Q: What does DFT (r2SCAN) give for Mg3MoN4 in No. 31 (-0.75% (010) biaxial strain)?
A: The strain energy is 1.038 meV/atom and the direction-averaged in-plane stress σip (positive for tension) is -1.515 GPa.

Task: estimate the SevenNet-l3i5 (machine-learned potential) result for Mn2Fe5Co in No. 156.
Answer: lowest zone-center optical phonon frequency (negative if imaginary) 60.08 cm-1

Q: What does SevenNet-0+D3(BJ) (machine-learned potential) give for cinnabar (HgS) (+0.75% (11-20) biaxial strain)?
A: The atomic volume is 24.2 Å^3/atom.
When unstrained HgS (P3221) is measured, the volume is 23.55 Å³/atom (diffraction).

Q: What does DFT (r2SCAN) give for K2InGaTe4 in No. 82 (I-4 ordered phase, 33% dissimilar pairs)?
A: The formation enthalpy is -0.82 eV per atom.

Task: estimate the DFT (r2SCAN) result for SrPd5Ga2 in No. 71 (-2.4% (100) biaxial strain).
Answer: longest center-to-vertex distance in the Sr coordination polyhedron 4.098 Å and strain component in the direction normal to (100) 2.797 %

Task: estimate the DFT (PBEsol) result for chalcopyrite ZnGeAs2 (under an applied pressure of 1 GPa) (remark: doubtful: the gap is so narrow that the bands may be inverted).
Answer: harmonic mean of the directional hole effective masses 0.047 m_e
Measurements on ZnGeAs2 (chalcopyrite, I-42d) at ambient pressure find a hole mass of 0.4 m_e.

Q: What does DFT (PBEsol) give for La2TaNbO8 in No. 30 (under an applied pressure of 12 GPa)?
A: The theoretical lowest direct band-gap energy E_dir is 4.309 eV.

Task: estimate the PET-OMAD-S (machine-learned potential) result for NbPtSe3Te in Cm (remark: doubtful: it includes the strain energy of another functional's geometry).
Answer: formation enthalpy -0.51 eV per atom

Q: What does DFT (PBEsol) give for VCo2 in No. 71?
A: The bulk modulus is 241 GPa.

Q: What does DFT (r2SCAN) give for TaAu in P4/mmm?
A: The θD^el is 271.2 K.

Task: estimate the r²SCAN+rVV10 result for GeBi4STe6 in P-3m1.
Answer: harmonic mean of the directional hole effective masses 0.195 m_e

Task: estimate the N12 result for Ti3NbC2N2 in R-3m.
Answer: formation enthalpy -1.19 eV per atom

Q: What does DFT (PBEsol) give for Mg2Zn2S3Se in No. 35?
A: The θD^el is 312.3 K.

Q: What does rev-vdW-DF2 give for AlB2N2As in Fmm2?
A: The harmonic mean of the directional hole effective masses is 0.620 m_e.

Q: What does HSEsol give for NiPtCuAl3 in No. 25 (under an applied pressure of 7.5 GPa)?
A: The density of electronic states g(E) within roughly 0.2 eV on either side of the Fermi level is 0.268 states/eV per atom.

Q: What does DFT (r2SCAN) give for TiNi5 in No. 194?
A: The formation enthalpy is -0.15 eV per atom.